{"compound": "tetragonal Al2Fe3Mo3C2", "space_group": "P-4m2", "method": "r2SCAN", "DOS near EF (about ±0.4 eV) [states/eV per atom]": 0.691, "spin polarization around the Fermi energy [%]": -26.86, "highest spin magnetic moment among all atomic sites [μ_B]": 2.276}
{"compound": "kieserite-type MgH2SeO5", "space_group": "C2/c", "system": "neutral Mg-on-Se antisite, 36-atom cell", "method": "r2SCAN", "remark": "doubtful", "computed largest eigenvalue gap in the neighborhood of the Fermi level [eV]": 1.542}
{"compound": "hexagonal Fe6As2P", "space_group": "P-6", "method": "PBE", "DOS near EF (about ±0.4 eV) [states/eV per atom]": 0.970, "spin polarization around the Fermi energy [%]": -59.66, "highest spin magnetic moment among all atomic sites [μ_B]": 2.276, "mixing enthalpy with respect to P-62m Fe2P and P-62m Fe2As [meV/atom]": 4.124}
{"compound": "Al4P3Sb", "space_group": "R3m", "method": "optB88-vdW", "DOS near EF (about ±0.4 eV) [states/eV per atom]": 0.050}
{"compound": "(010)-oriented MoPt2-type Pt2V surface", "space_group": "Immm", "system": "7.6 Å film", "method": "PBEsol", "work function φ [eV]": 4.87}
{"compound": "vacancy-ordered double perovskite cesium hexabromoplatinate(IV)", "system": "neutral bromine vacancy (VBr), 36-atom cell, from the pure elements", "method": "SevenNet-l3i5 (machine-learned potential)", "E_form [eV]": 1.00}
{"compound": "wurtzite GeC", "space_group": "P63mc", "system": "(10-10) surface, 14.0 Å film, hydrogen-capped", "method": "PBEsol", "EA [eV]": 1.90}
{"compound": "monoclinic ordered Cd0.2Zn0.8Te0.3S0.3Se0.4", "space_group": "Pm", "method": "PBE", "remark": "doubtful: it includes the strain energy of another functional's geometry", "E_f [eV/atom]": -0.58}
{"compound": "orthorhombic ordered Sc0.5In0.5N", "space_group": "Pmn2_1", "method": "r2SCAN", "lattice parameter along the a axis [Å]": 3.502, "b [Å]": 6.940, "length of lattice vector c [Å]": 4.934}
{"compound": "cubic elemental potassium (K)", "space_group": "Im-3m", "method": "revPBE+D3", "mean atomic volume [Å³/atom]": 72.1, "lab value": "volume 71.77 Å³/atom (66 K, diffraction)"}
{"compound": "monoclinic InGaBAl3P6", "space_group": "Cm", "method": "GFN1-xTB (tight binding)", "mean atomic volume [Å³/atom]": 20.6}
{"compound": "(010)-oriented monoclinic ordered Ga1.5Al0.5S3 surface", "space_group": "Cm", "system": "5.5 Å film", "method": "PBE", "remark": "doubtful: the cells may differ in a second way, such as a distortion that only some of them made, so their differences needn't come from the stated change", "ionization potential (IP) [eV]": 5.86}
{"compound": "Pt3PdBi8", "space_group": "R-3", "method": "PBE", "DOS near EF (about ±0.4 eV) [states/eV per atom]": 0.426}
{"compound": "(100)-oriented tetragonal ordered GaP0.6As0.4 surface", "space_group": "I-4m2", "system": "7.9 Å film", "method": "PBE", "EA [eV]": 3.99}
{"compound": "AlB2", "space_group": "P6/mmm", "method": "PET-MAD-S 1.6 (machine-learned potential)", "E_f [eV/atom]": -0.04, "lab value": "formation enthalpy -16 kcal/mol (298 K)"}
{"compound": "(11-20)-oriented rhombohedral elemental bismuth surface", "system": "4.6 Å film", "method": "LDA", "DOS near EF (about ±0.2 eV) [states/eV per atom]": 0.304}
{"compound": "YSc2N3", "space_group": "Pmmm", "method": "r²SCAN+rVV10", "computed largest eigenvalue gap in the neighborhood of the Fermi level [eV]": 0.371, "computed energy gap between occupied and unoccupied states [eV]": 0.371}
{"compound": "(010)-oriented monoclinic calcium dicarbide-II surface", "system": "8.2 Å film", "method": "PET-OMat-S (machine-learned potential)", "surface energy [J m⁻²]": 0.86}
{"compound": "(100)-oriented orthorhombic ordered In0.8Ga0.2Sb surface", "space_group": "Imm2", "system": "4.6 Å film", "method": "r2SCAN", "remark": "doubtful: it includes the strain energy of another functional's geometry", "surface energy [J m⁻²]": 0.38}
{"compound": "triclinic ordered Sn0.75Si0.25", "space_group": "P1", "method": "r2SCAN", "DOS near EF (about ±0.4 eV) [states/eV per atom]": 0.170}
{"compound": "orthorhombic ordered Ta0.5Nb0.5Al3", "space_group": "Cmmm", "system": "neutral aluminum vacancy (VAl) (site 1 of 3), under -0.75% of biaxial strain in the (010) plane ({001} on the underlying tetragonal axes), 32-atom cell, from the pure elements", "method": "PBE", "remark": "doubtful: it includes the strain energy of another functional's geometry", "E_form [eV]": 1.96}
{"compound": "rhombohedral scandium sesquioxide (Sc2O3)", "space_group": "R-3c", "system": "(0001)-oriented surface, 4.7 Å film", "method": "PBE", "ionization potential (IP) [eV]": 3.88}
{"compound": "(111)-oriented L12 In3Sc surface", "system": "10.3 Å film", "method": "revPBE", "DOS near EF (about ±0.2 eV) [states/eV per atom]": 0.541}
{"compound": "triclinic ordered BeZn0.5Cd1.5Te3", "space_group": "P1", "method": "PBE", "average electron effective mass [m₀]": 0.12}
{"compound": "triclinic NiCo4Si10", "space_group": "P-1", "system": "neutral nickel-on-cobalt antisite (NiCo) (site 2 of 2), 30-atom cell, from the pure elements", "method": "LDA", "remark": "doubtful: it includes the strain energy of another functional's geometry", "E_form [eV]": 0.08}
{"compound": "HfZrSn2O8", "space_group": "I-4", "method": "PBE", "remark": "doubtful: the cell and its end members may not have kept one structure", "mixing enthalpy with respect to I-42m Hf3ZrO8 and I-42m ZrSn3O8 [meV/atom]": -13.42}
{"compound": "(101)-oriented tetragonal NbTaMgO6 surface", "space_group": "P-42_1m", "system": "8.4 Å film", "method": "r2SCAN", "ionization potential (IP) [eV]": 8.10}
{"compound": "D019 Ti3Ga", "space_group": "P63/mmc", "method": "r2SCAN", "E_f [eV/atom]": -0.36}
{"compound": "Ni4GeSi3", "space_group": "Pmm2", "method": "r2SCAN", "DOS near EF (about ±0.4 eV) [states/eV per atom]": 0.293}
{"compound": "moganite (SiO2)", "space_group": "C2/c", "method": "non-SCC DFTB (tight binding)", "mean atomic volume [Å³/atom]": 12.5, "lab value": "volume 12.67 Å³/atom (298 K, diffraction)"}
{"compound": "Ba2ZrTiO6", "space_group": "P4mm", "system": "Cl substituting for O (next to 2 Zr), 1 in 24", "method": "SevenNet-0 (machine-learned potential)", "substitutional energy [eV]": 3.17}
{"compound": "hexagonal Zn3Au7Cu2", "space_group": "P-62m", "method": "PBEsol", "DOS near EF (about ±0.4 eV) [states/eV per atom]": 0.312}